With r2SCAN meta-GGA, we obtain for PuCoAl (P-62m) an atomic volume of 17.5 Å3/atom. Calculations on CeNCl (P4/nmm) with r2SCAN meta-GGA yield a magnetic moment of 0.00 μB per atom. Calculations on LiZnSbO<sub>4</sub> (Imma) with HSE06 hybrid DFT yield a calculated VBM–CBM gap of 3.49 eV. Calculations on RbKSnI6 (I-4) with r2SCAN+rVV10 yield a magnetic moment of 0.00 μB per atom. With evGW0, we obtain for BaSeO4 (Pnma) a calculated VBM–CBM gap of 7.91 eV. Calculations on C14 YOs<sub>2</sub> with DFT (PBE) yield a shear modulus of elasticity of 50.5 GPa and a Young's modulus of elasticity of 140 GPa. With r2SCAN meta-GGA, we obtain for HB3O5 (P21/c) an atomic volume of 11.4 Å3/atom. With r2SCAN+U, we obtain for FeF2 (P2/m) a largest atomic magnetic moment of 3.47 μ_B, a saturation magnetization of 0.42 T and a lowest energy among non-FM spin configurations, referenced to FM of -16 meV per magnetic atom. In the lab, FeF2 (P42/mnm) shows an ordered moment of 4.05 μB (for Fe, at a low temperature). In the lab, FeF2 (amorphous) shows a saturation moment per atom of 1.3 μB (film, approximate; saturated at high field, below 21 K, magnetization). With r2SCAN meta-GGA, we obtain for SrMnIrO<sub>6</sub> (P-31c) a largest atomic magnetic moment of 2.41 μ_B and a saturation magnetization of 0.00 T. With r2SCAN meta-GGA, we obtain for SrHg<sub>2</sub> (P6/mmm) a magnetic moment of 0.00 μB per atom. With r2SCAN+rVV10, we obtain for PdNb<sub>2</sub>S<sub>6</sub> (C2/m) a ρ<sub>calc</sub> of 4.60 g/cm^3, a decomposition energy ΔE<sub>d</sub> (compound minus competing phases) of -11 meV per atom, an atomisation energy per atom of 5.02 eV atom⁻¹ and a DOS(E<sub>F</sub>) of 0.14 per eV per atom. With r2SCAN meta-GGA, we obtain for Fe7RhN (P42/mmc) a ρ<sub>calc</sub> of 8.05 g/cm^3, a decomposition energy ΔE<sub>d</sub> (compound minus competing phases) of 29 meV per atom, an atomisation energy per atom of 4.85 eV atom⁻¹ and a DOS(E<sub>F</sub>) of 0.41 per eV per atom. Calculations on RbNiWCl6 (P-6m2) with r2SCAN+U+rVV10 yield a formation energy of -1.30 eV atom⁻¹. Calculations on NaAcO2 (R-3m) with r2SCAN meta-GGA yield a magnetic moment of 0.00 μB per atom. With r2SCAN+U+rVV10, we obtain for CdI2-type TiCl<sub>2</sub> (P-3m1) a largest atomic magnetic moment of 1.54 μ_B and a saturation magnetization of 0.00 T. With r2SCAN meta-GGA, we obtain for Li<sub>2</sub>MgGe (R-3m) a formation energy of -0.33 eV atom⁻¹.